DFT results

According to hybrid DFT (HSE06), La2ZnTiO6 (space group P21/c) has a κph at 300 K along the most thermally conductive direction, from the BTE at the HSE06 level of 3.52 W m⁻¹ K⁻¹.
At the DFT (r2SCAN) level, dolomite-type CaSn(BO3)2 shows an elastic shear modulus of 64 GPa and a Young's modulus of 165 GPa.
According to hybrid DFT (HSE06), tetragonal KMnF4 (space group P4/mmm, tetragonal) has an atomic volume of 16.0 Å^3/atom. Experiment gives KMnF4 (P21/c) a volume of 14.15 Å³/atom (293 K, diffraction).
At the DFT (r2SCAN) level, monoclinic Ta2Ni9Cu (space group C2/m, monoclinic) shows a width of the photon-energy interval showing hyperbolic behaviour of 0.00 eV, a chroma in the L*a*b* color space of 4, a CIELAB lightness of 79, an a* value of 2, a CIELAB b* of 3 and a lowest plasma energy ħω_p over all polarisations of 3.22 eV.